Benchmark for LiH2N (I-4)

Lattice constant a. In the lab it is 5.034 Å (tetragonal) and 5.038 Å (295 K, synchrotron X-ray powder diffraction). Calculations give 4.853 Å with PBE+D3(BJ).

Lattice constant c. In the lab it is 10.256 Å (α, tetragonal). Calculations give 10.1 Å with PBE+D3(BJ).

Density. Measurements give 1.18 g/cm³ (298 K), 1.178 g/cm³ (290.65 K), 1.21 g/cm³ and 1.17 g/cm³. Calculations give 1.282 g/cm³ with PBE+D3(BJ) and 1.26 g/cm³ with r2SCAN+D3.